Simulation summary

## NaMnCl3 (space group R-3), -3% biaxial strain in the (11-20) plane
DFT-HSE06 results
mean atomic volume: 23.0 Å³ per atom
expt.: unstrained NaMnCl3 (R-3): volume 23.36 Å³/atom (diffraction)

## GaAl5PAs5 (space group P3m1)
DFT-PBEsol results
CBM effective mass: 0.12 m_0

## Nb3Cr (space group Immm, No. 71)
MS-PBEl results
density of states N(E) averaged over approximately EF ± 0.2 eV: 1.040 states/eV per atom
mean Fermi speed: 4.061 10⁵ m/s

## ScInN2 (space group Pmmn)
DFT-HSE06 results
calculated electronic band gap: 2.90 eV